Computed values

Na2GeTeO6 in R-3 | PBEsol | calculated smallest direct gap: 1.141 eV
ordered Mg0.5Zn0.5O in R-3m, under +5.4% shear between [0001] and [11-20] | mBEEF | calculated smallest direct gap: 3.648 eV; vs experiment: Mg0.5Zn0.5O (alloy, P63mc): band gap = 4.5 eV (film)
MgCN2 in R-3m, under uniaxial strain of -1% in the [11-20] direction | HSE06 | calculated smallest direct gap: 5.944 eV
Ba3CdN2O in P4/mmm, on the lattice of Ba3CoN2O | PBEsol+SOC (remark: doubtful: the gap is so narrow that the bands may be crossed or inverted) | calculated smallest direct gap: 0.060 eV
Cs2KRbCa4Sb4 in I4mm, under uniaxial strain of -1.5% in the [100] direction, other dimensions fixed | r2SCANh | calculated smallest direct gap: 2.425 eV
Cu2SiTe3 in Cmc21 | rVV10 | calculated smallest direct gap: 0.570 eV
NbRhSn in F-43m, -0.75% uniaxial strain along [111] | evGW0@r2SCAN | calculated smallest direct gap: 1.558 eV
LuAlO3 in R-3c | PBEsol+U+D4 | calculated smallest direct gap: 5.168 eV
rutile SnO2 in P42/mnm | HSE06 | calculated smallest direct gap: 2.902 eV; vs experiment: band gap = 3.5 eV (n-type electrode)
AlP in P42/mnm, under uniaxial strain of +1.5% in the [001] direction | HSEsol | calculated smallest direct gap: 2.257 eV; vs experiment: unstrained AlP (F-43m): smallest direct gap = 3.6 eV (298 K)
Li2PbGeS4 in I-42m, +2.4% uniaxial strain along [001] | DD-r2SCANH | calculated smallest direct gap: 3.429 eV
MgHg3SeTe3 in R3m | PBE0 | calculated smallest direct gap: 0.732 eV
Sr2AgO2I in R-3m, in the Sr2AgO2Br lattice | r2SCAN | calculated smallest direct gap: 3.209 eV
SrMg2Ti2O7 in Imm2 | HSE06 | calculated smallest direct gap: 4.705 eV
CaLa2TiO6 in R-3 | PBEsol+SOC | calculated smallest direct gap: 3.297 eV
CaHgCl2 in R-3m, +3.38% shear strain between [0001] and [11-20] | HSE06 | calculated smallest direct gap: 3.910 eV
CaRhO6Br in P312 | HSE06 | calculated smallest direct gap: 2.171 eV
EuMnSbF in Pmmn | HSE06 | calculated smallest direct gap: 1.214 eV | largest spin moment on one atom: 6.705 μB
K3P in P63/mmc | PBEsol | calculated smallest direct gap: 0.355 eV
Y2CN2O2 in P-3m1, under +4.5% shear between [11-20] and [1-100] | optB88-vdW | calculated smallest direct gap: 3.932 eV
AgAuAl2O4 in P-6m2, at 2.5 GPa | sX-LDA | calculated smallest direct gap: 3.397 eV
RbGeH3 in R3m | HSE06 | calculated smallest direct gap: 2.847 eV
AgCu2PS4 in Pmn21, under uniaxial strain of +1.6% in the [010] direction | evGW@r2SCAN | calculated smallest direct gap: 2.280 eV
Ag4I3Br in I-42m | GFN1-xTB (tight binding) | calculated smallest direct gap: 2.650 eV
GaAl2As3 in P3m1, +0.8% (11-20) biaxial strain | GW (G0W0@PBEsol) | calculated smallest direct gap: 1.757 eV
kesterite Cu2MgSnS4 | HSE06 | calculated smallest direct gap: 1.505 eV; vs experiment: Cu2MgSnS4 (I-4): band gap = 1.55 eV (film, optical absorption)
HfZr2TiO8 in Cmm2 | LAK | calculated smallest direct gap: 3.156 eV
PbSnSSe in R3m, pressurized to 1.5 GPa | HSE06 | calculated smallest direct gap: 0.214 eV
RbBiSTe in R3m | LDA | calculated smallest direct gap: 1.384 eV
CuGaI4 in I-4 | r2SCAN+SOC | calculated smallest direct gap: 1.946 eV
InGaY2N4 in R3m, +3.6% uniaxial strain along [11-20] | r2SCAN+D3(BJ) | calculated smallest direct gap: 0.998 eV
Li2Ba2ZrS5 in C2/m, -0.5% (001) biaxial strain | PBEsol | calculated smallest direct gap: 1.190 eV